{"compound": "Ba2HfO4", "space_group": "I4/mmm", "method": "PBEsol", "volume [Å³ per atom]": 16.5}
{"compound": "InAl₂GaAs₂Sb₂", "space_group": "Cm", "method": "r2SCAN", "volume [Å³ per atom]": 27.3}
{"compound": "CaPb2Br6", "space_group": "C2/m", "method": "r2SCAN+rVV10", "volume [Å³ per atom]": 33.3}
{"compound": "CdZn₂STe₂", "space_group": "Cm", "method": "PET-MAD-S 1.6 (machine-learned potential)", "volume [Å³ per atom]": 27.4}
{"compound": "Ti4IrAu", "space_group": "P4/mmm", "method": "r2SCAN-L", "volume [Å³ per atom]": 16.3}
{"compound": "Sc₂ZrAlSi", "space_group": "P4/mmm", "method": "r2SCAN", "volume [Å³ per atom]": 24.0}
{"compound": "Mg₅CdSSe₅", "space_group": "P31m", "method": "PBEsol", "volume [Å³ per atom]": 25.9}
{"compound": "Cu₅Hg₂Ga", "space_group": "Fmmm", "method": "LDA+SOC", "volume [Å³ per atom]": 13.4}
{"compound": "In₂S₃ (indium(III) sulfide)", "space_group": "Cm", "method": "PET-OMAD-S+D3(BJ) (machine-learned potential)", "volume [Å³ per atom]": 21.0, "experiment": "In2S3 (R-3c): volume = 21.83 Å³/atom (diffraction)"}
{"compound": "ScTiPd₃Au₄", "space_group": "Cm", "method": "LDA", "volume [Å³ per atom]": 15.6}
{"compound": "Nb₂WSiGe", "space_group": "Pmc2₁", "method": "r2SCAN", "volume [Å³ per atom]": 15.7}
{"compound": "TiNb2C", "space_group": "P63/mmc", "method": "SevenNet-0 (machine-learned potential)", "volume [Å³ per atom]": 15.0}
{"compound": "Y₆Au₅Sn", "space_group": "Cmmm", "method": "r2SCAN", "volume [Å³ per atom]": 23.7}
{"compound": "Cs₂MnCl₄Br₂", "space_group": "I4/mmm", "method": "PBEsol", "volume [Å³ per atom]": 30.0}
{"compound": "Ag₂CdGeTe₂S₂", "space_group": "C2", "method": "PBEsol", "volume [Å³ per atom]": 26.5}
{"compound": "BaSrHfS4", "space_group": "I4mm", "method": "HSE06", "volume [Å³ per atom]": 26.5}
{"compound": "MnFe₂Ni", "space_group": "P3m1", "method": "MACE-MPA-0 (machine-learned potential)", "volume [Å³ per atom]": 11.1}
{"compound": "Cs₂IBr₃F₂", "space_group": "I4mm", "method": "HSE06", "volume [Å³ per atom]": 36.4}
{"compound": "Ir₂PtNiSi₄", "space_group": "Amm2", "method": "r2SCAN", "volume [Å³ per atom]": 13.3}
{"compound": "TiFeAl₂", "space_group": "F4̄3m", "method": "MACE-MPA-0+D3(BJ) (machine-learned potential)", "volume [Å³ per atom]": 13.3}
{"compound": "Ag₂Cu₄Al", "space_group": "R3m", "method": "PET-OMat-S (machine-learned potential)", "volume [Å³ per atom]": 14.2}
{"compound": "LuInTe₂", "space_group": "Cm", "method": "PBEsol", "remark": "doubtful: it relaxed to a cell whose proportions differ from the given one's by over 8%", "volume [Å³ per atom]": 31.2}
{"compound": "SrMg₃La₂", "space_group": "P4/mmm", "method": "r2SCAN", "volume [Å³ per atom]": 33.2}
{"compound": "CoPt3Cu4", "space_group": "C2", "method": "MACE-MPA-0 (machine-learned potential)", "volume [Å³ per atom]": 13.4}